r2SCAN meta-GGA predicts that S substituting for O in Ba2ScAuO6 (space group Fm-3m) (1 in 24) has a theoretical widest gap near the Fermi level of 0.969 eV and a theoretical gap between filled and empty levels of 0.969 eV.

vdW-DF-cx gives an Al substitutional on Cd (AlCd) in Hg2CdSeTe2 (space group No. 5) (substitution level 1/4) (remark: doubtful: it includes the strain energy of another functional's geometry) a substitution energy of -0.15 eV.

r2SCAN meta-GGA gives a neutral C-site vacancy (VC) in Ge8SiC (space group No. 44) (50-atom supercell) a density of states within about 0.4 eV of the Fermi level of 0.142 states/eV per atom.

GAM gives a Co substitutional on Fe (CoFe) in FeZr3N (space group No. 63) (substitution level 1/6) (remark: doubtful) a largest spin moment on one atom of 1.681 μB.

In experiments on CdTe (F-43m), the electron affinity is 4.28 eV. DFT-LDA gives the (10-10) surface of hexagonal cadmium telluride (film 4.0 angstroms in thickness) an electron affinity of 3.81 eV.

r2SCAN meta-GGA predicts that As substituting for N in SrCa2N2 (space group P-3m1) (1 in 12) has a lattice constant a of 4.029 Å, a lattice constant c of 6.895 Å, a mean distance from the doped site to its 7 nearest neighbours of 2.980 Å and a change in volume per atom of 5.096 %.

In experiments on SnCu4Mn (F-43m), the ordered moment is 4.7 μB (for Mn, at 22 K, by neutron diffraction). HISS predicts that SnCu4Mn (space group No. 8) has a largest spin moment on one atom of 4.572 μB.

HSE06 hybrid DFT gives AlTi5Sb2 (space group No. 140) a theoretical band gap of 0.00 eV.

Experimentally, undoped TaSrNO2 (perovskite, I4/mcm) has a band gap of 2.2 eV. r2SCAN+D3(BJ)-ATM predicts that a La substitutional on Sr (LaSr) in TaSrNO2 (space group No. 108) (substitution level 1/8) has a theoretical widest gap near the Fermi level of 1.669 eV and a theoretical gap between filled and empty levels of 0.000 eV.

HSE06 hybrid DFT gives the (010) surface of PdFe3Mn2 (space group No. 12) (film 7.0 angstroms in thickness) a net magnetic moment of 2.87 μB/atom.

r2SCAN meta-GGA gives the (110) surface of CuPdHf (space group No. 107) (film 14.3 angstroms in thickness) a surface energy of 1.71 J/m2.

HSE12s predicts that the (001) surface of In4CuAg2 (space group No. 12) (film 10.8 angstroms in thickness) has a theoretical band gap of 0.00 eV.

MS2 predicts that Ga substituting for Pb in β-PbO2 (space group P42/mnm) (1 in 8) (remark: doubtful: it includes the strain energy of another functional's geometry) has a substitution energy of -0.33 eV.

DFT (PBEsol) predicts that the (110) surface of Ru5Nb2Ti3 (space group No. 10) (film 5.6 angstroms in thickness) has a density of states within about 0.2 eV of the Fermi level of 0.852 states/eV per atom.

r2SCAN meta-GGA predicts that the (110) surface of AgAuZr2 (space group No. 123) (film 4.3 angstroms in thickness) has a work function of 3.64 eV.

MS1 predicts that a Ge substitutional on Si (GeSi) in Pd3Ca2Si (space group No. 166) (with 25% germanium) has a density of states within about 0.4 eV of the Fermi level of 0.348 states/eV per atom.

r2SCAN+rVV10 gives a Be substitutional on O (BeO) (site 1 of 3) in γ-trititanium pentoxide (space group No. 15) (substitution level 1/20) (remark: doubtful: it includes the strain energy of another functional's geometry) a substitution energy of 6.35 eV.

DFT (PBEsol) predicts that Bi2GaIn (space group No. 12) has a formation energy of 0.04 eV/atom.

HISS gives AlGaPdRu (space group No. 216) a density of states within about 0.4 eV of the Fermi level of 0.267 states/eV per atom.

r2SCAN meta-GGA predicts that the (010) surface of Cu2TeSe3 (space group No. 9) (film 5.7 angstroms in thickness) has a surface energy of 0.19 J/m2.

SOGGA11 predicts that the neutral Si self-interstitial (Si_i) in SnSi5Ge6 (space group No. 3) (24-atom supercell) has a theoretical gap between filled and empty levels of 0.000 eV.

r2SCAN meta-GGA gives a neutral Pt-on-Ir antisite in ZrIr2Pt (space group P4/mmm) (32-atom cell, from the pure elements) a formation energy of -0.40 eV.

HSE06 hybrid DFT gives Al3AuIr2Zr3 (space group No. 189) a theoretical band gap of 0.00 eV.

HSE06 hybrid DFT gives the (001) surface of Zr2N (space group I41/amd) (7.1 Å film) a work function of 3.29 eV.